Computed values

When Pb substituting for Si (site 1 of 3) in Ru6ZnSi5 in C2/m (1 in 10) is calculated with DFT-PBEsol, the electronic density of states near the Fermi level (within about 0.4 eV) is 0.363 states/eV per atom.
When V4TiNbGa4 in P4/m is calculated with optB86b-vdW (remark: doubtful: it includes the strain energy of another functional's geometry), the E_mix (ref. V2NbGa2 and V2TiGa2, both P4/mbm) is -2.358 meV per atom.
When Ir3Zn in P-6m2 is calculated with DFT-PBEsol, the bulk elastic modulus is 304 GPa.
When a neutral H_i center in Ti2Se3 in R-3 (Ti-rich environment, 30 atoms per supercell) is calculated with DFT (r2SCAN), the ΔEf is 0.9 eV.
We ran r2SCAN+SOC on an Ag_Mg center in Mg3Y3PtPd2 in P31m (substituted fraction x = 1/9) (remark: doubtful: it includes the strain energy of another functional's geometry) and found that its energy of substitution is 0.2 eV.
When a neutral Zn-on-Be antisite in BaBe2ZnB2O6F2 in P-3 (42-atom cell, from the pure elements) is calculated with hybrid DFT (HSE06) (remark: doubtful: it includes the strain energy of another functional's geometry), the ΔEf is 3.6 eV.
We ran MS0 on vanadium incorporated on the Zr sublattice in cubic ZrAl3 (substituted fraction x = 1/8) (remark: doubtful: it includes the strain energy of another functional's geometry) and found that its energy of substitution is 1.6 eV.
We ran PET-OMAD-S (machine-learned potential) on Ag7Cu3 in P4mm and found that its volume per atom is 15 Å^3/atom.
We ran DFT-PBEsol on a neutral V_In center in WPt9In2 in P4/mmm (simulation box of 24 atoms) and found that its electronic density of states near the Fermi level (within about 0.4 eV) is 0.661 states/eV per atom.
We ran optPBE-vdW on the (10-11) face of Ti2SnO6 in P-31m (slab thickness = 12.4 Å) and found that its E_vac − E_CBM is 5.1 eV.
We ran DFT (r2SCAN) on the (110) face of IrCoPtAl in P4mm (slab thickness = 7.8 Å) and found that its vacuum work function is 4.9 eV.
When a La_Y center in YRu2GeC in Cmcm (doped with 25% lanthanum) is calculated with DFT (r2SCAN), the electronic density of states near the Fermi level (within about 0.4 eV) is 0.572 states/eV per atom.
When Be6NiZn in R-3m is calculated with DFT-PBEsol, the minimum optical phonon frequency ω_min at the Γ point (imaginary modes negative) is 115.5 cm⁻¹.
We ran DFT-PBEsol on ScHfCo2 in P4/mmm and found that its volume per atom is 15 Å^3/atom.
We ran WC on Au12AgIn3 in Amm2 and found that its electronic density of states near the Fermi level (within about 0.4 eV) is 0.300 states/eV per atom.
We ran rMS-RPBEl on an Ir_Rh center (14-fold site) in Rh3NiAl4 in P4/mmm (substituted fraction x = 1/12) and found that its electronic density of states near the Fermi level (within about 0.4 eV) is 0.347 states/eV per atom.
When Na2TlNbO4 in I-42m is calculated with MACE-MPA-0 (machine-learned potential) (remark: doubtful: it relaxed to a cell whose proportions differ from the given one's by over 8%), the volume per atom is 18 Å^3/atom.
When the (100) surface of Rb2NaHgF6 in I4/m (12.3 Å film) is calculated with DFT (r2SCAN), the electronic density of states near the Fermi level (within about 0.2 eV) is 0.819 states/eV per atom.
When UReO6 in P4/mmm is calculated with hybrid DFT (HSE06) (remark: doubtful: it includes the strain energy of another functional's geometry), the E_mix (ref. UO3 and ReO3, both Pm-3m) is 167.1 meV per atom.
We ran TASK on a S_F center in SrCrF4 in I4/mcm (substituted fraction x = 1/16) and found that its total spin moment ms of the cell is 15 μB and its maximum local spin moment is 3.860 μB.
When BaMgO2 in P4/nmm is calculated with r2SCAN+D3(BJ), the calculated largest Eg near the Fermi energy is 3.201 eV and the calculated HOMO-LUMO gap is 3.201 eV.
We ran DFT-PBEsol on Sr3Zn3Cd2InGa6 in C2 and found that its volume per atom is 21 Å^3/atom.
When a neutral Al_Hf center (site 2 of 5) in MgHf12Al3 in P4/mmm (simulation box of 32 atoms) is calculated with DFT (r2SCAN), the mean outward displacement of first-shell atoms from the defect site is -0.049 Å and the maximum host-atom displacement is 0.108 Å.
Measurements on MgSiO3 (Pbca) find a volume of 10.43 Å³/atom (diffraction). When post-perovskite MgSiO3 is calculated with DFT-PBEsol, the volume per atom is 8 Å^3/atom.
We ran DFT-PBEsol on a slab cut parallel to the (110) plane of Hf5In3 (approximately 11 Å thick, {100} in cubic notation, with tin replacing the outermost indium) and found that its vacuum work function is 4.0 eV.
When a neutral Al_Ta center (site 3 of 3) in Ta3CrAl2C2 in P3m1 (32-atom cell, chemical potentials of the pure elements) is calculated with hybrid DFT (HSE06) (remark: doubtful: it includes the strain energy of another functional's geometry), the ΔEf is 1.8 eV.
When the (010) face of Sc4AuSe3 in P2/c (slab thickness = 7.7 Å) is calculated with DFT-PBEsol, the vacuum work function is 3.6 eV.
When the (110) face of ordered Hf0.5Ti1.5Pd in P4mm (slab thickness = 8.8 Å) is calculated with r2SCAN+rVV10, the electronic density of states near the Fermi level (within about 0.2 eV) is 1.094 states/eV per atom.
When a neutral v_V center in TiV2MoO10 in P4 (28-atom cell, chemical potentials of the pure elements) is calculated with DFT (LDA) (remark: doubtful: it includes the strain energy of another functional's geometry), the ΔEf is 11.1 eV.
We ran DFT (r2SCAN) on the (001) face of Mg8AuAl2 in Immm (slab thickness = 7.1 Å) (remark: doubtful) and found that its electronic density of states near the Fermi level (within about 0.2 eV) is 0.557 states/eV per atom.
We ran hybrid DFT (HSE06) on a neutral Cl_i center in KNa2SbCl6 in R3 (simulation box of 30 atoms) (remark: doubtful: the run may have ended in a false, metastable or unconverged electronic or spin state) and found that its calculated largest Eg near the Fermi energy is 3.363 eV, its calculated HOMO-LUMO gap is 0.000 eV, its total spin moment ms of the cell is 0.000 μB and its maximum local spin moment is 0.000 μB.
We ran DFT (r2SCAN) on a neutral O vacancy in SrRuTeO6 in P312 (27-atom cell) and found that its total spin moment ms of the cell is 6 μB and its maximum local spin moment is 1.273 μB.